compound  space group  case  functional  remark  result  measured
ZrTaSe4  P2/m  -  the RPA on a reaction (on r2SCAN's orbitals, with some energies from r2SCAN+rVV10)  from its rivals  RPA average voltage vs. Li down to 0.05 V 1.29 V  -
Pd2MnIn  Fm-3m  -  r²SCAN  -  formation energy per atom -0.56 eV/atom  -
monoclinic aluminium metaphosphate  Cc  -  r2SCAN+rVV10  -  incompressibility 79 GPa  -
half-Heusler MnCoSb  -  NSP calculation  r²SCAN  -  V/N 15.2 Å³/atom  -
orthorhombic manganese aluminum germanide  Fdd2  double counting: fixed, bands: pbesol, kelvin: 600  PBEsol+DMFT at 600 K with a fixed double counting, paramagnetic  -  energy gap from paramagnetic DMFT 0.2 eV; local magnetic moment at long times in dynamical mean-field theory 0.43 μB; largest DMFT instantaneous on-site magnetic moment (z component) 2.11 μB  MnAlGe (P4/nmm): band gap = 0 eV (metallic, no gap)
C15 YFe2  -  -  r²SCAN  -  crystallographic density D_x 6.68 g/cc; formation energy with respect to competing phases 56 meV/atom; cohesive energy E_c 4.44 eV/atom; density of states at the Fermi energy 1.14 per eV per atom  -
tetragonal Ag2CuTaTe4  P-42m  -  an optimally tuned hybrid with spin-orbit coupling  -  theoretical electronic band gap 1.87 eV  -
SrCaPb  Pnma  -  r²SCAN  -  V/N 35.7 Å³/atom  volume = 35.84 Å³/atom (diffraction)
Na2MgH4  I4/mmm  -  HSE  -  theoretical direct gap E_g^dir 5.06 eV  -
SiTe  Fm-3m  -  HSE  -  bulk modulus K at the HSE06 level 54.9 GPa; shear modulus (HSE06) 48 GPa; E (HSE06) 112 GPa  -
cubic La4Ge3  I-43d  -  r2SCAN+rVV10  -  crystallographic density D_x 6.29 g/cc; cohesive energy E_c 5.13 eV/atom; density of states at the Fermi energy 0.03 per eV per atom  -
ZnCoFe4O8  R3m  -  HSE  the magnetic order is undecided  magnetization M 0.93 μB per atom  Co0.5Zn0.5Fe2O4 (alloy, Fd-3m): saturation moment per atom = 0.8286 μB (nanostructure, 4 K, VSM to 10 T)
(110)-oriented cubic Y4RuGa12 surface  Im-3m  -  r²SCAN  -  surface energy 1.29 J/m^2  -
spinel cadmium aluminum oxide  -  -  r²SCAN  -  formation energy per atom -2.69 eV/atom  formation enthalpy = -1917 kJ/mol, or -2.838 eV/atom (298 K, Kubaschewski's thermochemical tables)
tetragonal Mn2Ga5  P4/mbm  -  the RPA on formation and cohesion (on r2SCAN's orbitals)  from α-Mn  RPA energy of formation ΔE_f -0.143 eV/atom  -
orthorhombic Y4PdGa3  Pmm2  -  r²SCAN  -  V/N 23.6 Å³/atom  -